According to DFT-PBEsol, the (11-20) surface plane of rhombohedral Hg4ZnSe5 in R3m (thickness t = 4.3 Å) has an E_vac − E_VBM of 5.41 eV.
At the DFT-PBE level, the (10-10) surface plane of trigonal K2Sb2HfS6 in P-3 (thickness t = 17.6 Å) shows an E_vac − E_VBM of 4.05 eV.
According to DFT-PBEsol, a (11-20) film of ScYN2 (about 8 Å thick, with Al for the outermost Sc) has an E_vac − E_VBM of 3.48 eV.
According to rev-vdW-DF2, an atomically thin sheet of rhombohedral CrCl3 (layer count 1) has an E_vac − E_VBM of 6.77 eV.
In the lab, GaP (F-43m) shows an ionisation energy of 6.05 eV. At the HSE06@PBE level, the (11-20) surface plane of wurtzite GaP in P63mc (thickness t = 11.6 Å) shows an E_vac − E_VBM of 5.82 eV.
At the r²SCAN+rVV10 level, the (110) surface of CaCrO4 in I41/amd (10.4 Å film) (remark: doubtful) shows an E_vac − E_VBM of 7.76 eV.
At the HSE06@PBE level, the (110) surface plane of beta-SiC (H-terminated 6.2 Å slab) shows an E_vac − E_VBM of 5.77 eV.
Experimentally, GaSe (P-6m2) has an ionisation energy of 5.4 eV (ultraviolet photoemission in ultrahigh vacuum). According to r²SCAN+D3(BJ), an atomically thin sheet of β-GaSe (number of layers: 2) has an E_vac − E_VBM of 5.71 eV.